Formula & Space group & Case & Method & Remark & Result & observed \\
\hline
V3FeCo4 & I4/mmm & at 5 GPa & DFT-PBEsol & doubtful & spin polarisation near the Fermi level -3.75 % & - \\
Ge₂O₆Pb₃Zn & P4mm & - & rVV10 & - & theoretical smallest direct gap 1.202 eV & - \\
PdSc₅Si₄ & P4/mmm & - & PET-OMat-S (machine-learned potential) & - & volume 18.0 Å³ per atom & - \\
ordered HgSnSe₁.₅Te₀.₅ & Amm2 & - & DFT-HSE06 & - & theoretical band gap 0.00 eV & - \\
ordered InP₀.₂₅Sb₀.₇₅ & R3m & under uniaxial strain of -2.25% in the [0001] direction & DFT-r2SCAN & - & density of states within about 0.2 eV of the Fermi level 0.041 states/eV per atom; energy relative to the unstrained cell 4.152 meV/atom; uniaxial stress, positive in tension -1.780 GPa & - \\
Ca₂O₆SeZn & R3 & in the Ca₂ZnWO₆ lattice & DFT-PBEsol & - & bulk modulus 53 GPa & - \\
IrOPb₆ & P-31m & - & vdW-DF3-opt2 & - & density of states within about 0.2 eV of the Fermi level 0.653 states/eV per atom & - \\
FOP & P2₁ & under uniaxial strain of +1.2% in the [001] direction & HSE06+D3 & - & volume 16.9 Å³ per atom & - \\
AsIn₇P₃Sb₃ & Imm2 & - & DFT-PBEsol & - & density of states within about 0.4 eV of the Fermi level 0.494 states/eV per atom & - \\
rock-salt CdS & Fm-3m & +2.4% (111) biaxial strain & DFT (LDA) & - & volume 19.6 Å³ per atom & unstrained CdS (F-43m): volume = 24.81 Å³/atom (diffraction) \\
ordered In₁.₅Al₀.₅NAs & Pm & - & DFT (LDA) & doubtful: it includes the strain energy of another functional's geometry & energy of formation -0.23 eV per atom & - \\
AuCu₂GaS₄ & I-42m & -2% (001) biaxial strain & DFT-PBEsol & - & theoretical band gap 0.00 eV & - \\